DFT results

When a free-standing 2D crystal of antimony selenide (Sb₂Se₃) (space group Pnma) (2-layer) is calculated with PBEsol+D3(BJ), the ionisation energy is 5.07 eV. In experiments on Sb2Se3 (orthorhombic, Pbnm setting, Pnma), the ionisation energy is 5.13 eV ((100) face, XPS valence band edge and secondary electron cut-off).